Simulation summary

| Formula | Symmetry | System | Functional | Remark | Heat of formation [eV per atom] | experiment |
|---|---|---|---|---|---|---|
| NaB15 | Imma | - | LAK | - | -0.08 | - |
| tetragonal Ti₂Ag | I4/mmm | - | PBEsol | - | -0.08 | formation enthalpy = -0.02384 eV/atom (powder, direct synthesis calorimetry) |
| B2 YMg | - | - | vdW-DF3-opt2 | - | -0.10 | formation enthalpy = -25.3 kJ/mol (by calorimetry) |
| monoclinic RbInS₂ | C2/c | - | PBE0 | - | -1.10 | - |
| rutile NiF₂ | P4₂/mnm | - | LAK | - | -2.58 | formation enthalpy = -651 kJ/mol (298 K, thermochemical tables) |
| CaAl2Si2O7(OH)2·H2O | Cmcm | - | r2SCAN+rVV10 | - | -2.61 | formation enthalpy = -4846.4 kJ/mol for CaAl2Si2O7(OH)2(H2O) (lawsonite, 298.15 K) |
| tetragonal BaWO₄ | - | - | LDA | - | -2.93 | formation enthalpy = -1703 kJ/mol (298 K) |
| tetragonal CdMoTeO₆ | P4̄2₁m | - | r2SCAN+D4 | - | -1.68 | - |
| zinc-blende GaAs | F4̄3m | - | r²SCAN | - | -0.45 | formation enthalpy = -74.1 kJ/mol (zincblende, 298.15 K) |
| zabuyelite (Li₂CO₃) | C2/c | - | r2SCAN+D4 | - | -2.05 | formation enthalpy = -1215.9 kJ/mol (298 K) |
| monoclinic SrHI₃O₉ | P2₁/c | - | r2SCAN0 | - | -0.83 | - |
| tetragonal Ba₄Ga₄SnSe₁₂ | P4̄2₁c | - | HSE06+D3 | - | -1.40 | - |
| rock-salt PbS | - | lattice parameters and atomic positions from r2SCAN+rVV10 | RPA | - | -0.64 | formation enthalpy = -24 kcal/mol (galena, 298 K) |
| ZnGa₂O₄ spinel | - | - | RPBE | - | -1.60 | - |
| monoclinic HfO2 | P21/c | - | HSEsol | - | -3.74 | formation enthalpy = -1144.7 kJ/mol (monoclinic, 298 K) |
| chalcopyrite AgInS2 | I-42d | - | LDA | - | -0.43 | - |
| skutterudite RhSb₃ | - | - | r2SCAN0 | - | -0.64 | formation enthalpy = -140 kJ/mol, or -0.35 eV per atom (give or take 0.022, by direct synthesis calorimetry) |
| alpha-TeO₂ | - | - | r2SCAN, corrected for spin-orbit coupling | - | -1.04 | formation enthalpy = -322.7 kJ/mol |
| orthorhombic ZnSO₄·7H₂O | P2₁2₁2₁ | - | r²SCAN | - | -1.17 | formation enthalpy = -3077.8 kJ/mol for ZnSO4(H2O)7 (298 K) |
| cubic HoIr | Pm3̄m | - | r2SCAN+D4 | - | -0.96 | formation enthalpy = -161 kJ/mol (298 K, high temperature calorimetry) |
| antifluorite Li₂Se | - | - | r2SCAN+D4 | - | -1.43 | formation enthalpy = -442.3 kJ/mol (calorimetry) |
| trigonal CaZn₂P₂ | P3̄m1 | - | HSE06 | - | -0.81 | - |
| ScCu2 | I4/mmm | - | revTPSS | - | -0.22 | - |
| orthorhombic PbVO₃Cl | Pnma | - | PBE | - | -1.90 | - |
| monoclinic ZrS₃ | P2₁/m | - | revTPSS | it relaxed far from the starting structure | -1.31 | formation enthalpy = -619.8 kJ/mol, or -1.606 eV/atom (powder, assessed value from Chemical Thermodynamics of Zirconium) |
| rock-salt KBr | Fm-3m | - | PBE0 | - | -1.91 | formation enthalpy = -393.9 kJ/mol (compiled standard enthalpy) |
| Tl2TeI6 | P21/c | - | PBEsol | - | -0.35 | - |
| tetragonal HfAu | P4/nmm | - | PET-MAD (a learned potential that was trained on r2SCAN), at its own relaxed structure and not DFT's | - | -0.56 | - |
| stolzite (PbWO₄) | - | - | vdW-DF-cx | - | -1.97 | formation enthalpy = -1121 kJ/mol, or -1.937 eV/atom (298 K, Kubaschewski's thermochemical tables) |
| cubic Ag₂MoO₄ | Fd3̄m | - | PBE0 | - | -1.19 | formation enthalpy = -200.4 kcal/mol |
| β-brass (CuZn) | Pm-3m | - | LDA | - | -0.11 | formation enthalpy = -23.9 kJ/mol, or -0.124 eV/atom |
| rock-salt CrN | Fm3̄m | - | PBEsol | - | -0.59 | formation enthalpy = -123.4 kJ/mol (298 K) |